Calculated properties

[PET-OMat-S (machine-learned potential)] RbK3SeTe4 (space group Imm2), -1.5% equibiaxial strain in (001), other strain components zero: ΔE vs. the undeformed cell = 1.801 meV/atom, avg. in-plane stress (+ = tension) = -0.458 GPa
[r²SCAN] Ca2Br3Cl (space group Pm), -1.2% uniaxial strain parallel to [001]: unit cell dimension a = 6.560 angstrom, b-axis lattice constant = 4.309 angstrom, unit-cell edge length c = 6.745 angstrom, density = 3.097 g/cm3, average nearest-neighbor distance ⟨d_NN⟩ = 2.827 angstrom, minimum distance from Cl to its nearest neighbors = 2.758 angstrom
[PBEsol] OsSnSe (space group Pmn21): bulk modulus K = 141 GPa
[PBEsol] iron palladium (space group P6_3/mmc): near-Fermi-level density of states (DOS, window half-width ≈ 0.2 eV) = 0.782 states/eV per atom, mean carrier speed at the Fermi energy = 3.684 10⁵ m/s, spin polarization near E_F = -63.43 %, maximum site-projected spin moment = 2.839 μB; vs lab value: FePd (CuAu (L1_0) type, ordered, P4/mmm): ordered moment = 2.9 μB (for Fe, extrapolated to 0 K, neutron diffraction and magnetization)
[r2SCAN+rVV10] Pb2CuTeO6 (space group I4/m), +1% biaxial strain in the (001) plane: CBM effective mass = 1.24 m₀
[PBEsol] CuAuY2Sb4 (space group P-4m2), biaxially strained by +2% in the (001) plane: V/N = 23.0 Å3/atom
[HSE06@PBE] cubic perovskite lead metastannate: computed bandgap = 2.78 eV; vs lab value: PbSnO3 (Fd-3m): band gap = 2.8 eV (powder, UV-vis diffuse reflectance)
[PBE] CrCaCl5 (space group C2/c), in the CaTiCl5 lattice: maximum site-projected spin moment = 2.844 μB
[optB88-vdW] Ga3Ge2 (space group P4/mbm): near-Fermi-level density of states (DOS, window half-width ≈ 0.2 eV) = 0.462 states/eV per atom
[LDA] SnTiPb2O6 (space group I4mm), biaxially strained by +1.6% in the (001) plane: CBM effective mass = 0.30 m₀
[PBEsol] Zr2Ba3Te7 (space group I4/mmm): E_f = -1.22 eV/atom
[GFN1-xTB (tight binding)] Ge3Si2C (space group P3m1) (remark: without LO-TO splitting): highest phonon wavenumber at q = 0 (without LO–TO splitting) = 700 cm-1
[PBE] Ta2TiPbSe8 (space group Cm), biaxially strained by +2.4% in the (001) plane (remark: doubtful: the gap is so narrow that the bands may be crossed or inverted): computed smallest valence-to-conduction band gap at the same k-point = 0.134 eV
[PBE+D3(BJ)] Ga8Te2Se3S3 (space group P3m1): V/N = 24.9 Å3/atom
[MACE-MPA-0 (machine-learned potential)] Ga5PSb4 (space group Imm2): modulus of rigidity (Hill average) = 27.79 GPa, VRH Young's modulus = 70.69 GPa
[SCAN] TiHf2S3Se3, 2D sheet, strained +1% along both in-plane axes: ionization potential = 6.06 eV
[GLLB-SC] titanium(IV) oxide (space group Pca2_1), in the HfO2 lattice: computed bandgap = 3.86 eV; vs lab value: unstrained TiO2 (phase not stated): band gap = 3.0 eV (bulk)
[BLYP] TaBaO3 (space group Pm-3m): bulk modulus K = 166 GPa
[LDA] zinc telluride (space group P6_3mc), -1% uniaxial strain parallel to [0001]: ΔE vs. the undeformed cell = 0.680 meV/atom, stress along the uniaxial loading direction (positive for tension) = -0.788 GPa
[LDA] CdCl2-type nickelous chloride: magnetic moment per atom = 0.67 μB per atom
[PBEsol] SnGe3 (space group P-6m2), biaxially strained by -1% in the (0001) plane: ΔE vs. the undeformed cell = 2.458 meV/atom, avg. in-plane stress (+ = tension) = -1.463 GPa
[PBE] SnGe4Te5 (space group I4/mmm): E_f = -0.10 eV/atom
[PET-OMat-S (machine-learned potential)] Ta2NbVO10 (space group Pm), +2% biaxial strain in the (100) plane: V/N = 14.3 Å3/atom
[r²SCAN] InSc4N5 (space group R-3m), biaxially strained by +3% in the (0001) plane: hole eff. mass (directional harmonic avg.) = 0.629 m₀, avg. in-plane stress (+ = tension) = 12.87 GPa
[PBE] Cs2FI (space group R-3m): V/N = 41.9 Å3/atom
[MACE-MPA-0 (machine-learned potential)] Al2CuPtNi2 (space group P-4m2): V/N = 15.6 Å3/atom
[HSE06@PBE] hafnium zirconate (space group P2_1/m): computed bandgap = 6.27 eV
[PBEsol] B2NP (space group P3m1) (remark: without LO-TO splitting): highest phonon wavenumber at q = 0 (without LO–TO splitting) = 966 cm-1
[LDA] CuBa2HgO4 (space group P4/mmm), biaxially strained by -1.5% in the (001) plane: near-Fermi-level density of states (DOS, window half-width ≈ 0.2 eV) = 0.126 states/eV per atom, ΔE vs. the undeformed cell = 4.845 meV/atom, avg. in-plane stress (+ = tension) = -3.042 GPa
[PBE+D3] AlInO3 (space group P6_3/mmc): V/N = 11.3 Å3/atom
[PBEsol] NiCdCl4 (space group I-4): V/N = 26.5 Å3/atom
[r²SCAN] Bi2CuO6 (space group P4_2/mnm) (remark: doubtful): near-Fermi-level density of states (DOS, window half-width ≈ 0.4 eV) = 0.450 states/eV per atom